InGe2Sb (I-42d) by DFT-LDA => atomic volume 28.0 Å³ per atom
Li2TiTeO6 (R3) by SCAN+rVV10 => atomic volume 10.5 Å³ per atom
francium palladium hydride (Fr2PdH6) (Fm-3m), P = 3 GPa by PET-MAD-S 1.6+D3(BJ) (machine-learned potential) => atomic volume 19.0 Å³ per atom
cesium lead gallium chloride (CsPbGaCl6) (P312) by r²SCAN => atomic volume 35.4 Å³ per atom
Y3Zn2CdIn6 (C2/m), +2% uniaxial strain along [010] by SOGGA11 => atomic volume 24.7 Å³ per atom
Ga2STe2 (Imm2) by SCAN => atomic volume 28.8 Å³ per atom
CuTlTe2 (I-42d) by r²SCAN => atomic volume 31.5 Å³ per atom
LaAgGa2Al intermetallic (I-4m2) by r²SCAN => atomic volume 20.5 Å³ per atom
TiAuGa (F-43m), -1.2% biaxial strain in the (001) plane by MACE-MPA-0 (machine-learned potential) => atomic volume 18.9 Å³ per atom
NaAgSe (Cmme) by r²SCAN (remark: doubtful: it relaxed to a cell whose proportions differ from the given one's by over 8%) => atomic volume 27.1 Å³ per atom
HgCd3Te4 (Pmm2) by HSE => atomic volume 35.3 Å³ per atom
sinoite (disilicon dinitride oxide) by r²SCAN => atomic volume 11.9 Å³ per atom [expt.: volume = 11.70 Å³/atom (diffraction)]